formula	space group	case	measured	method	remark	result
Co4InO8	F-43m	(001) surface, 4.1 Å film	-	r²SCAN	-	surface formation energy 1.0 J/m^2
Hf6CuTe2	P-62m	(10-10) surface, 19.5 Å film	-	r²SCAN	-	DOS within ~0.2 eV of EF 0.801 states/eV per atom
AgLa3O6(1 1 0) surface	No. 10	t_film = 12.7 Å	-	r²SCAN	-	electron affinity 4.3 eV
ordered Cd0.75Zn0.25O	No. 31	-	Cd0.75Zn0.25O (alloy, Fm-3m): optical gap 2.8 eV	GAM	-	computed widest gap in the density of states around EF 0.307 eV; computed HOMO-LUMO gap 0.307 eV
Zn3CoTi4	No. 123	neutral Co-on-Zn antisite (next to 8 Ti and 6 Zn), cell size N_atoms = 32	-	r²SCAN	-	largest on-site spin moment 1.688 Bohr magnetons
ordered Cd0.4Zn0.6Se	No. 8	Cu substitutional on Zn (site 1 of 2), 1 out of 9	-	LDA	-	computed widest gap in the density of states around EF 0.591 eV; computed HOMO-LUMO gap 0.000 eV
BaW2O6	C2/m	Nb substituting for W, 1 in 8	-	r²SCAN	doubtful	energy of substitution -2.0 eV
Sn2NbHf6	No. 157	neutral Hf-site vacancy (11-fold site), 27-atom host supercell, chemical potentials taken from the elemental phases	-	r²SCAN	-	E_f 3.1 eV